Calculated properties

With DFT-PBEsol, we obtain for O substituting for N (site 2 of 6) in InAlN2 [Cm] (1 in 16) a calculated largest eigenvalue gap in the neighborhood of the Fermi level of 0.907 eV and a calculated occupied-unoccupied gap of 0.000 eV. Experimentally, Al0.5In0.5N (alloy, wurtzite, P63mc) has an optical gap of 2.56 eV (film, sputtered on sapphire, degenerate n-type 10^20-10^21 cm-3, Burstein-Moss shifted).
With MGGAC, we obtain for the (11-20) face of molybdenum cobalt silicide MoCo3Si5 [No. 156] (slab thickness = 5.7 Å) an electron work function of 4.91 eV.
Calculations on the (110) surface of Pb5SnS6 [P2/m] (3.6 Å film) with DFT (LDA) (remark: doubtful: it includes the strain energy of another functional's geometry) yield a specific surface energy of 0.69 J/m^2.
With DFT-r2SCAN, we obtain for the (110) face of intermetallic V4Pt5Au [No. 123] (slab thickness = 5.7 Å) a mean nearest-neighbor separation of 2.606 Å, a separation of the film's two opposite outermost atomic planes of 4.091 Å and a separation of the closest pair of atoms of 2.507 Å.
Calculations on zircon-type CrEuO4 with SevenNet-0 (machine-learned potential) yield an average volume per atom of 15.0 Å^3/atom. In experiments on it, the volume is 13.76 Å³/atom (diffraction).
With r2SCAN+D3(BJ), we obtain for a P(S) center in 2H-NbS2 (25% P substitution) a density of electronic states g(E) within roughly 0.4 eV on either side of the Fermi level of 0.483 states/eV per atom.
Calculations on the (010) face of intermetallic TaNb3Mo [No. 2] (slab thickness = 10.3 Å) with DFT-PBEsol yield a density of electronic states g(E) within roughly 0.2 eV on either side of the Fermi level of 1.053 states/eV per atom.
With DFT-r2SCAN, we obtain for an Ir(Al)^× center in intermetallic Hf3IrAu2Al3 [No. 157] (27 atoms per supercell, pure elements as reference) a formation enthalpy of 1.01 eV.
Calculations on intermetallic ZrPtGa [No. 189] with SG4 yield a density of electronic states g(E) within roughly 0.4 eV on either side of the Fermi level of 0.370 states/eV per atom.
With DFT-HSE06, we obtain for a sheet of MgO6Si2Sn (remark: doubtful) an electron affinity (EA) of 0.69 eV.
With DFT-PBEsol, we obtain for an Al(Ga) center (site 2 of 3) in intermetallic La2Zn3Ga4Sn [No. 21] (sublattice concentration 1/12) a density of electronic states g(E) within roughly 0.4 eV on either side of the Fermi level of 0.315 states/eV per atom.
With DFT-HSE06, we obtain for GeHf2SiTi [No. 26] a density of electronic states g(E) within roughly 0.4 eV on either side of the Fermi level of 0.558 states/eV per atom and an excess enthalpy over a mechanical mixture of P4/mbm Hf2TiSi2 and P4/mbm Hf2TiGe2 of 1.110 meV/atom.